(112̄0)-oriented wurtzite indium antimonide surface, 7.0 Å film | GGA-PBEsol | calculated smallest direct gap 1.096 eV [experimental value: bulk InSb (F-43m): band gap 0.16 eV]
zinc-blende InP (space group F-43m), (110) surface, 16.6 Å film | PBEsol+D3(BJ) | calculated smallest direct gap 0.964 eV [experimental value: bulk InP (zincblende, F-43m): band gap 1.42 eV]
cadmium iodide (CdI₂) (space group R3m, no. 160) | HSE06+D3(BJ) | calculated smallest direct gap 3.384 eV [experimental value: CdI2 (P63mc): smallest direct gap 3.8 eV (at an unstated temperature, by optical reflectivity, on a single crystal)]
(112̄0)-oriented HCdOCl surface (space group P6₃mc, no. 186), 5.5 Å film | r2SCAN+rVV10 | calculated smallest direct gap 3.450 eV
(112̄0)-oriented Hg₂Zn₂Se₂TeS surface (space group R3m, no. 160), 8.6 Å film | GGA-PBE | calculated smallest direct gap 1.048 eV
(112̄0)-oriented Al₃BAs₄ surface (space group R3m, no. 160), 5.8 Å film | LDA (remark: doubtful: the gap is so narrow that the bands may be crossed or inverted) | calculated smallest direct gap 0.022 eV
CdZn₂Se₃ (space group P3m1, no. 156) | HSE06@PBE | calculated smallest direct gap 1.547 eV
WSSe (space group R3m, no. 160), isolated sheet, 1 layer | SCAN | calculated smallest direct gap 1.859 eV [experimental value: WSSe (alloy, P63/mmc): optical gap 1.77 eV (1 layer, micro-photoluminescence peak)]
(110)-oriented 3C-silicon carbide surface (space group F4̄3m, no. 216), 12.3 Å film, hydrogen-capped | GGA-PBE | calculated smallest direct gap 1.836 eV [experimental value: bulk SiC (cubic, F-43m): smallest direct gap 6.0 eV (300 K)]
Mo₃S₄Se₂ (space group Cm, no. 8), isolated sheet, 2 layers | LDA | calculated smallest direct gap 1.412 eV
(101̄0)-oriented Ga₅AlN₆ surface (space group P31m, no. 157), 9.5 Å film | HSE06@PBE | calculated smallest direct gap 3.350 eV
SnGeSe2 (space group R3m), (11-20) surface, 4.1 Å film | GGA-PBE | calculated smallest direct gap 1.472 eV
In₂AlN₃, (100)-oriented slab, about 10 Å thick (on the ordered crystal's own axes), with Ga for the outermost In | GGA-PBEsol | calculated smallest direct gap 1.030 eV
SnO (space group Pmn21), sheet, 1 layer | HSE06@PBE | calculated smallest direct gap 3.611 eV [experimental value: bulk SnO (P4/nmm): smallest direct gap 2.27 eV]
HfTiS₄ (space group P2/m, no. 10) | GGA-PBEsol | calculated smallest direct gap 0.393 eV
Hg₃O₂Cl₂ (space group P2₁/c, no. 14) | GGA-PBE | calculated smallest direct gap 0.355 eV